DFT results

1. rock-salt germanium carbide: LDA (remark: doubtful: it includes the strain energy of another functional's geometry) formation energy 1.27 eV/atom
2. TaRuCo2 in P4/mmm, -1.2% uniaxial strain along [100]: PET-OMAD-S (machine-learned potential) energy relative to the unstrained cell 1.145 meV/atom, uniaxial stress, positive in tension -2.467 GPa
3. Hg5Se4Te in P3m1, -1% uniaxial strain along [0001]: Stillinger-Weber (force field) volume 29.1 Å³/atom
4. Mg6Cd2Zn4Te3Se9 in No. 6, on the lattice of Mg6Cd2Zn4Te3S9: r²SCAN onset of strong absorption (10 per μm) 3.351 eV, reflectance at 589 nm 20.83 %, refractive index at 589 nm 2.677, extinction coefficient at 589 nm 0.061, refractive index at 193 nm 2.354, extinction coefficient at 193 nm 2.111
5. SnSb3 in No. 166, -2% uniaxial strain along [11-20]: SevenNet-l3i5 (machine-learned potential) volume 31.5 Å³/atom
6. Fe3Pt2PdNi6 in No. 25, at 7.5 GPa: PBEsol theoretical band gap 0.00 eV
7. chalcopyrite cadmium tin phosphide in No. 122, +2% biaxial strain in the (100) plane, other dimensions held: HSE06 theoretical smallest direct gap 1.018 eV, hole mass (harmonic mean over directions) 0.166 m_e, energy relative to the unstrained cell 8.234 meV/atom, mean in-plane stress, positive in tension 2.667 GPa; vs experiment: unstrained CdSnP2 (chalcopyrite, I-42d): band gap = 1.17 eV
8. tetragonal SrSnO3 in I4/mcm, +1.5% biaxial strain in the (001) plane: HSE06 theoretical band gap 3.22 eV; vs experiment: unstrained SrSnO3 (Pnma): band gap = 3.93 eV
9. Ni4CuAl3 in No. 47: PBEsol (remark: doubtful: it relaxed to a cell whose proportions differ from the given one's by over 8%) bulk modulus 179 GPa
10. Ni2TeSe3 in C2/m: MACE-MPA-0 (machine-learned potential) (remark: doubtful: it includes the strain energy of another functional's geometry) energy relative to the R-3m order -23.59 meV/atom
11. CeCoSb2 in No. 129: PBEsol lattice constant a 4.315 Å, lattice constant c 9.361 Å, density 8.434 g/cm³, mean distance to the nearest neighbour 2.803 Å, shortest distance from Co to its first shell of neighbours 2.548 Å, longest distance from Co to its first shell of neighbours 2.548 Å
12. InAl2BP4 in No. 8: r²SCAN volume 19.3 Å³/atom
13. Ba4Ta2O9 in P63/m, +1.2% uniaxial strain along [1-100]: PBEsol volume 17.4 Å³/atom; vs experiment: unstrained Ba4Ta2O9 (P63/m): volume = 17.83 Å³/atom (diffraction)
14. Cu2Se3 in No. 71: MACE-MPA-0 (machine-learned potential) formation energy 0.04 eV/atom
15. TaV2Ge2 in No. 127, +2% uniaxial strain along [100]: LDA density of states within about 0.2 eV of the Fermi level 0.780 states/eV per atom, energy relative to the unstrained cell -0.455 meV/atom, uniaxial stress, positive in tension 1.838 GPa
16. Nb2Ti3Mo4 in No. 164: r²SCAN lattice constant a 4.548 Å, lattice constant c 8.215 Å, density 8.050 g/cm³, mean distance to the nearest neighbour 2.633 Å
17. NaLiH2S2 in No. 6: SCAN (remark: doubtful) hole mass (harmonic mean over directions) 1.055 m_e
18. Zr3NiO in Cmcm, +0.75% biaxial strain in the (010) plane: PBEsol energy relative to the unstrained cell 1.561 meV/atom, mean in-plane stress, positive in tension 2.209 GPa
19. Ti4O5 in No. 87, +2% biaxial strain in the (001) plane, other dimensions held: r²SCAN mean distance to the nearest neighbour 2.055 Å, shortest distance from Ti to its first shell of neighbours 2.031 Å, longest distance from Ti to its first shell of neighbours 2.160 Å
20. CoPt3Al2 in P4mm: optB88-vdW density of states within about 0.2 eV of the Fermi level 0.679 states/eV per atom
21. TiMo in No. 227: HSE06 (remark: doubtful) mean Fermi velocity 4.833 10⁵ m/s
22. SiBi4Te7 in No. 164, +1.5% biaxial strain in the (0001) plane: r2SCAN+rVV10 volume 33.7 Å³/atom
23. C8H10N2O3 in No. 9: LDA volume 8.4 Å³/atom; vs experiment: volume = 10.17 Å³/atom (223 K, diffraction)
24. Hf3Mn2Ag in No. 123: PBEsol+SOC density of states within about 0.2 eV of the Fermi level 0.801 states/eV per atom